DFT results

θ-Al₂O₃, (001) surface plane, 10.9 Å slab | rSCAN | ionisation energy 6.98 eV
monoclinic TiMgO₃ (C2/m), (001) surface plane, 19.1 Å slab | PBEsol | ionisation energy 6.48 eV
Ga4AlPAs4 (Imm2), (100) surface, 8.0 Å film | r²SCAN+D4 | ionisation energy 5.37 eV
orthorhombic Nb₂AsP (Imm2), (010) surface plane, 3.4 Å slab | WC | ionisation energy 5.00 eV
β-Ga2O3 (C2/m), (001) surface, 22.3 Å film | LDA | ionisation energy 7.06 eV
tetragonal TaRhO₄ (I4₁md), (110) surface plane, 4.7 Å slab | LDA | ionisation energy 7.33 eV
Pb₃Sn₄GeSe₈, nanosheet | PBE (remark: doubtful) | ionisation energy 4.21 eV
trigonal AlSc₂N₃ (P-3m1), (10-10) surface plane, 5.4 Å slab | PBEsol | ionisation energy 5.00 eV
zinc-blende CdSe (F-43m), (110) surface, 8.7 Å film | LDA | ionisation energy 5.87 eV [measured: CdSe (wurtzite, P63mc): ionisation energy = 6.62 eV ((110) face, photothreshold)]
rock-salt NaF (Fm-3m), (001) surface plane, 6.9 Å slab | revPBE+D3(BJ) | ionisation energy 6.67 eV
hexagonal GaInTe₂ (P6₃mc), nanosheet, N = 3 layers | PBE+D3(BJ) (remark: doubtful) | ionisation energy 4.67 eV
CdI₂, Ga on the Cd site in a sheet, 1 out of 12 | HSE06 | ionisation energy 5.83 eV
ZrHfO₄, nanosheet | HSE06 | ionisation energy 8.96 eV
InAs, (110) surface plane, 10.9 Å slab | HSE06+D3(BJ) | ionisation energy 5.24 eV [measured: ionisation energy = 5.31 eV (single crystal, (110) face, 2.5e+15 carriers per cm³, 300 K, photoelectric emission)]
GeBiInTe4 (R3m), sheet, 2 layers | PBE+rVV10L (remark: doubtful) | ionisation energy 4.79 eV
monoclinic Al₄GeO₈ (C2/m), (001) surface plane, 7.6 Å slab | PBE | ionisation energy 6.62 eV
orthorhombic Al₂GaAsSb₂ (Imm2), (100) surface plane, 6.4 Å slab | PBEsol | ionisation energy 5.02 eV
KI, (001) film, about 11 Å thick, with Cs for the outermost K | PBE | ionisation energy 4.98 eV
trigonal ZnCdO₂ (P3m1), (11-20) surface plane, 5.2 Å slab | PBE | ionisation energy 5.80 eV
tetragonal ZrGeO₄ (I4₁/a), (001) surface plane, 5.3 Å slab | PBEsol | ionisation energy 7.44 eV
tetragonal Li₄NH (I4₁/a), (001) surface plane, 9.8 Å slab | LDA | ionisation energy 2.63 eV
tetragonal BiSrS₂F (P4/nmm), nanosheet, thickness 1 layer | LDA | ionisation energy 5.42 eV
orthorhombic PtCs₂H₃F₃ (Fmm2), (110) surface plane, 12.4 Å slab | PBEsol | ionisation energy 5.49 eV
rhombohedral GeSb₂STe₃ (R3m), nanosheet, thickness 1 layer | HSE06 (remark: doubtful) | ionisation energy 5.45 eV
monoclinic MoSeTe (Pm), nanosheet, thickness 1 layer | optB88-vdW | ionisation energy 5.09 eV
pyrite-type GeO₂, (001) surface plane, 9.5 Å slab | LDA | ionisation energy 7.75 eV
In3Se2S (Cm), sheet, 2 layers | PBE0@PBE (remark: doubtful) | ionisation energy 6.63 eV
monoclinic SnBaS₂ (P2₁/c), (010) surface plane, 6.0 Å slab | PBE | ionisation energy 3.87 eV
orthorhombic Sb₂Se₃ (Pnma), nanosheet, thickness 1 layer | LDA | ionisation energy 5.24 eV [measured: Sb2Se3 (orthorhombic, Pbnm setting, Pnma): ionisation energy = 5.13 eV ((100) face, XPS valence band edge and secondary electron cut-off)]
Ca2OsH6 (Fm-3m), (111) surface, 16.5 Å film | PBE0@PBE | ionisation energy 5.10 eV
monoclinic Ga₅P₂As₃ (Cm), (010) surface plane, 5.9 Å slab | PBEsol | ionisation energy 5.15 eV
beta-TaNO, (001) surface plane, 7.7 Å slab | PBE | ionisation energy 6.85 eV